Computed values

cubic GaAs
functional: PET-OMAD-S (machine-learned potential)
mean atomic volume: 22.7 Å³ per atom
experimental value: volume = 22.59 Å³/atom (diffraction)

tetragonal TiNbCuAl$_{5}$ in P4/mmm, #123
functional: r2SCAN
mean atomic volume: 15.5 Å³ per atom

InAlSb2 in P3m1
functional: PBEsol
mean atomic volume: 31.7 Å³ per atom

tetragonal AcAgOTe in P4/nmm, #129
functional: r2SCAN
mean atomic volume: 23.8 Å³ per atom

cubic Ir$_{3}$RhIn$_{4}$ in Im$\bar{3}$m, #229
functional: HSE06
mean atomic volume: 16.6 Å³ per atom

MgLu2C2 in P-3m1
functional: PET-OMat-S (machine-learned potential)
mean atomic volume: 15.3 Å³ per atom

monoclinic In$_{3}$AlSb$_{2}$As$_{2}$ in C2, #5
functional: HSE06
mean atomic volume: 30.0 Å³ per atom

orthorhombic Zr$_{4}$PdAg in Cmmm, #65
functional: r2SCAN
mean atomic volume: 20.7 Å³ per atom

tetragonal CuAgHgSnS$_{4}$ in I$\bar{4}$, #82
functional: PET-MAD-S 1.6 (machine-learned potential)
mean atomic volume: 23.0 Å³ per atom

CuCd2 in Fm-3m
functional: PET-OMAD-S (machine-learned potential)
mean atomic volume: 19.5 Å³ per atom

Sn2Cd4SeTe5 in P3m1
functional: HISS
mean atomic volume: 28.2 Å³ per atom

Ta3CrRu4 in Im-3m
functional: PBEsol
mean atomic volume: 14.9 Å³ per atom

rock-salt ZnO in Fm-3m
functional: rev-vdW-DF2
mean atomic volume: 10.0 Å³ per atom
experimental value: ZnO (P63mc): volume = 11.90 Å³/atom (298 K, diffraction)

trigonal Al$_{2}$NP in P3m1, #156
functional: mBEEF
mean atomic volume: 14.9 Å³ per atom

Rb2HfCl2I4 in C2/m
functional: HSE06
mean atomic volume: 40.6 Å³ per atom

rhombohedral AuRhS$_{2}$ in R$\bar{3}$m, #166
functional: HSE06
mean atomic volume: 18.9 Å³ per atom

tetragonal Mg$_{5}$CdZn$_{4}$Sn$_{2}$ in I4/mmm, #139
functional: PET-OMAD-S (machine-learned potential)
mean atomic volume: 19.2 Å³ per atom

monoclinic PbSiGe$_{2}$ in C2/m, #12, ε_[010] = +1%, uniaxial
functional: HSEsol
mean atomic volume: 25.4 Å³ per atom

monoclinic Ga$_{5}$N$_{2}$PSbAs in Cm, #8
functional: PET-MAD-S 1.6 (machine-learned potential)
mean atomic volume: 18.0 Å³ per atom

monoclinic In$_{4}$AsPSb$_{2}$ in Cm, #8
functional: vdW-DF-cx
mean atomic volume: 31.4 Å³ per atom

rhombohedral K$_{4}$CdBi$_{2}$ in R$\bar{3}$m, #166
functional: PBEsol
mean atomic volume: 45.7 Å³ per atom

orthorhombic B$_{4}$NAs$_{3}$ in Pmm2, #25
functional: GFN1-xTB (tight binding)
mean atomic volume: 11.2 Å³ per atom

rhombohedral AlBN$_{2}$ in R3m, #160
functional: SevenNet-l3i5 (machine-learned potential)
mean atomic volume: 8.3 Å³ per atom

tetragonal BaFe$_{2}$Sb$_{2}$ in I4/mmm, #139
functional: TM
remark: not the ground state
mean atomic volume: 23.1 Å³ per atom